Calculated properties

Within vdW-DF3-opt1, CsCdP in P63/mmc is found to have a frequency of the lowest Γ-point optical mode (negative values denote imaginary frequencies) of 43.79 cm-1.

Within HSE06+D3, IBr in Cmcm, #63 (constrained to the ICl lattice) is found to have a calculated energy gap of 2.52 eV.

Ru3Sb in P63/mmc, #194 was studied in GGA-PBEsol, where its calculated energy gap equals 0.00 eV.

Within LAK, KNO2 in Amm2, #38 is found to have a volume per atom of 15.0 Å^3/atom. As measured, KNO2 (Cm) has a volume of 18.41 Å³/atom (diffraction).

Within r²SCAN+D3(BJ), ZnIn2SnN4 in I-4 (remark: doubtful: the gap is so narrow that the bands may be crossed or inverted) is found to have a calculated lowest direct band-gap energy E_dir of 0.107 eV.

MgY2Al in Immm, #71 was studied in PET-OMat-S (machine-learned potential), where its volume per atom equals 24.9 Å^3/atom.

Zr2Ru3IrSi3 in Amm2, #38 was studied in MACE-MPA-0 (machine-learned potential), where its formation energy equals -0.82 eV per atom.

Within GGA-PBEsol, AgZn3InTe5 in P1, #1 is found to have a formation energy of -0.31 eV per atom.

AgCd2AlTe4 in I-42m, #121 (3 GPa) was studied in HSE06, where its calculated lowest direct band-gap energy E_dir equals 1.990 eV.

Ba2In2O5 in P4/mmm, #123 was studied in LC-ωPBE+SOC, where its calculated lowest direct band-gap energy E_dir equals 7.519 eV. Measurements on Ba2In2O5 (Ima2) find an optical gap of 2.94 eV (at an unstated temperature, by diffuse reflectance spectroscopy, on a polycrystal).

La2NiZn in Fm-3m, #225 (constrained to the Y2NiZn lattice) was studied in r²SCAN+rVV10, where its magnetic moment per atom equals 0.00 μB/atom.

CaSiTeO6 in P-6c2, #188 was studied in GGA-PBEsol, where its frequency of the lowest Γ-point optical mode (negative values denote imaginary frequencies) equals 61.40 cm-1, its average electronic part of the relative permittivity equals 3.489, its orientationally averaged refractive index in the long-wavelength limit equals 1.868 and its Δn (n_e − n_o) equals -0.179.

Within LDA, NbWSe4 in Cm is found to have a formation energy of -0.63 eV per atom.

Within PET-OMat-S+D3(BJ) (machine-learned potential), Ti3TaNb2W3Al3 in Imm2 (+2% biaxial strain in the (001) plane, other dimensions held) (remark: without LO-TO splitting) is found to have an ω_max(Γ) of 326 cm-1.

Within GGA-PBEsol, Sc2TiInN in P4/mmm, #123 is found to have a D(E) averaged from about 0.4 eV below to about 0.4 eV above E_F of 0.683 states/eV per atom.

TaNb2Mo3 in Cmmm, #65 was studied in r²SCAN, where its lattice parameter a equals 3.216 Å, its lattice parameter b equals 4.636 Å, its lattice constant c equals 13.42 Å, its mass per unit volume equals 10.87 g/cm^3 and its mean NN distance equals 2.752 Å.